| compound | space group | system | theory | remark | result | lab value |
|---|---|---|---|---|---|---|
| orthorhombic Fe5Co2Pd2Ni | Amm2, no. 38 | uniaxial strain ε = +2% along [100] | MACE-MPA-0 (machine-learned potential) | - | V/N 13 Å^3/atom | - |
| cubic MoP | Fm-3m, no. 225 | - | PBE | - | formation enthalpy 0.0 eV/atom | - |
| tetragonal NiCuAl4 | P4/mmm, no. 123 | - | PET-OMat-S (machine-learned potential) | - | V/N 16 Å^3/atom | - |
| rhombohedral ordered Al0.5In1.5O3 | R-3, no. 148 | - | LDA | - | formation enthalpy -2.3 eV/atom | - |
| portlandite CaH2O2 | - | -1.5% (0001) biaxial strain | PBE+D3(BJ) | - | hole effective mass (harmonic mean over directions) 1.239 mₑ; ΔE vs. the undeformed cell 2.416 meV atom⁻¹; average of the two in-plane principal stresses (tension taken as positive) -2.072 GPa | - |
| delta-MoN | P6_3mc, no. 186 | (0001) in-plane biaxial strain of +2%, no out-of-plane cell relaxation | PBE | doubtful: the average over energy may be far from the value at the Fermi level itself, and can even change the other way | mean density of states in a window of roughly ±0.4 eV centred on E_F 0.404 states/eV per atom | - |
| orthorhombic ordered Si0.5Sn0.5 | Pmma, no. 51 | -1.6% (001) biaxial strain | PET-MAD-S 1.6 (machine-learned potential) | - | ΔE vs. the undeformed cell 4.255 meV atom⁻¹; average of the two in-plane principal stresses (tension taken as positive) -1.594 GPa | - |
| Sb2POI | P4/nmm | - | SevenNet-0 (machine-learned potential) | - | lowest zone-center optical phonon frequency (negative if imaginary) -131.7 1/cm | - |
| Bi2SeTe2 | R3m | - | LDA | doubtful: it includes the strain energy of another functional's geometry | formation enthalpy -0.2 eV/atom | Bi2SeTe2 (R-3m): formation enthalpy = -112 kJ/mol |
| orthorhombic Ti2Sn3O10 | Cmm2, no. 35 | - | PBEsol | - | calculated minimum direct band gap 1.691 eV | - |
| Cu7Zn | P2/m | - | GFN1-xTB (tight binding) | - | V/N 15 Å^3/atom | - |
| monoclinic Ti3NbO8 | P2/m, no. 10 | -3% (100) biaxial strain | SevenNet-l3i5 (machine-learned potential) | - | ΔE vs. the undeformed cell 16.41 meV atom⁻¹; average of the two in-plane principal stresses (tension taken as positive) -8.038 GPa | - |
| WC-type TaN | - | +1.2% (0001) biaxial strain | PBEsol | - | lowest zone-center optical phonon frequency (negative if imaginary) 518.1 1/cm | - |
| Cu2GaAlO4 | P-3m1 | -1.2% biaxial strain in the (0001) plane | PBEsol | - | a-axis length 2.877 angstrom; cell parameter along the c axis 11.42 angstrom; mass per unit volume 5.839 g/cc; mean nearest-neighbour distance 1.873 angstrom; shortest Cu–X distance (X in the first shell) 1.849 angstrom; distance from Cu to its farthest first-shell neighbor 1.855 angstrom | - |
| trigonal LiBSe2 | P3m1, no. 156 | -1.5% (0001) biaxial strain | revPBE+D3(BJ) | - | ΔE vs. the undeformed cell 3.828 meV atom⁻¹; average of the two in-plane principal stresses (tension taken as positive) -2.418 GPa | - |
| rhombohedral GaF3 | - | - | PBEsol | - | compression modulus 42 GPa | bulk modulus = 28 GPa (powder, angle-dispersive X-ray diffraction up to 10 GPa) |